DFT results

Br$_2$F$_2$Sn (C2/c) | r²SCAN+rVV10 | density: 4.34 g/cm³ | energy above competing phases: 132 meV/atom | cohesive energy: 3.23 eV/atom
Au$_2$Mg$_3$Pd$_3$ (201) (Pbam) | r²SCAN | surface energy: 1.18 J/m2
FeAl (iron monoaluminide) (P4/mmm), (101) face | RPBE (remark: on (101), nearest to Fe) | barrier to splitting gaseous H2 in RPBE: 0.19 eV | transition-state energy for splitting H2 in RPBE: 0.19 eV
M'-type terbium tantalate | HSE (remark: 4f levels left out) | computed least direct gap: 6.11 eV | computed band gap with spin-orbit coupling: 5.62 eV; vs expt.: TbTaO4 (C2/c): band gap 4.0 eV (optical transmittance)
Ge$_3$Sc$_5$ (11$\bar{2}$2) (P6$_3$/mcm) | GGA-PBEsol | work function: 3.57 eV
Co$_4$NiZr$_5$ (P4/mmm), double counting: fixed, kelvin: 600 | r²SCAN+DMFT at 600 K with a fixed double counting | magnetic ions' share of the states at the poorer edge of the gap by DMFT, taken as 0 if there is no gap or a wide band sets it: 0.00 %
C$_{26}$Nb$_{13}$OV$_{26}$ (R$\bar{3}$), nonmagnetic calculation | r²SCAN | volume: 11.0 Å³/atom
Hf$_4$N$_2$Zn (Cmcm) | r²SCAN | elongation of the equilibrium shape: 1.09 | flatness of the equilibrium shape: 1.01 | share of the equilibrium shape on its main form of face: 43 % | mean surface energy of the equilibrium shape: 2.082 J/m² | formation energy of a 5 nm particle: -0.986 eV per atom | sphericity of the equilibrium shape: 0.92
α-iron (100) | RPBE | adsorption energy of whole N2 in RPBE: -0.18 eV
Ba2SrTi2O7 (I4/mmm) | HSE | volume: 13.8 Å³/atom
NiAs-type VP (P63/mmc) | r²SCAN | volume: 14.0 Å³/atom; vs expt.: volume 13.62 Å³/atom (diffraction)
Br$_6$CrTi (P$\bar{3}$1c) | r²SCAN+U+rVV10 | largest atomic moment: 2.91 μB | magnetisation: 0.00 T | lead of parallel spins over the best other order: -1 meV per magnetic atom
RbS$_2$Sc (R$\bar{3}$m) | r²SCAN | volume: 24.3 Å³/atom; vs expt.: volume 23.98 Å³/atom (293 K, diffraction)
perovskite calcium titanate (Pnma), face: (0 1 0) | a search for surface states (r²SCAN) | computed part of the gap that surface states fill: 1.06 eV | computed reach of filled surface states into the gap: 1.06 eV | computed reach of empty surface states into the gap: 0.00 eV
BiS$_3$Sm (Pnma), V$_{\mathrm{S}}^{0}$ defect, S-rich limit | r²SCAN+rVV10 | formation energy: 2.68 eV
Pb6IrO12 (R-3) | r²SCAN | density: 10.11 g/cm³ | energy above competing phases: 62 meV/atom | cohesive energy: 4.06 eV/atom | states at Fermi level: 0.30 per eV per atom
Sc$_3$Te$_4$ (R$\bar{3}$m) | r²SCAN+rVV10 | net magnetic moment: 0.00 μB/atom
O$_{32}$RuY$_{15}$ (001) (Cm) | r²SCAN (remark: may be polar) | surface energy: 0.92 J/m2
Hf$_2$MoO$_6$ (P$\bar{1}$) | r²SCAN+U | density: 9.06 g/cm³ | energy above competing phases: 76 meV/atom
CHf$_5$Sb$_3$ (21$\bar{3}$0) (P6$_3$/mcm) | r²SCAN | surface energy: 1.11 J/m2
In$_4$PSb$_3$ (Pmm2) | r²SCAN+rVV10 | shear modulus: 24 GPa | Young's modulus: 63 GPa
In$_2$O$_6$SnZn (Ibca) | r²SCAN | formation energy: -1.78 eV/atom
GeN$_4$Sr$_4$ (001) (P2$_1$/c) | r²SCAN | surface energy: 0.76 J/m2
NiPtY$_3$ (P2$_1$/m) | r²SCAN | net magnetic moment: 0.00 μB/atom
Mo$_8$NdO$_{30}$Y$_3$ (P1) | HSE | formation energy: -2.44 eV/atom
Ag$_8$Al$_8$OS$_{15}$ (C2) | G0W0 with spin-orbit coupling | computed band gap: 3.07 eV
OZn$_2$Zr$_4$ (Fd$\bar{3}$m) | r²SCAN | formation energy: -1.06 eV/atom
spinel cadmium aluminum selenide | r²SCAN | energy of the cheapest swap of two unlike atoms: 0.50 eV
AsCu$_3$S$_4$ (P$\bar{4}$3m) | r²SCAN | bulk modulus: 80 GPa
CoIn$_8$O$_{32}$V$_7$ (Fmm2) | r²SCAN | shear modulus: 41 GPa | Young's modulus: 107 GPa
Ta3Sb (Pm-3n), (211) surface | r²SCAN+rVV10 | surface energy: 2.37 J/m2
Ag2PtF6 (R-3) | r²SCAN+D4 | formation energy: -1.44 eV/atom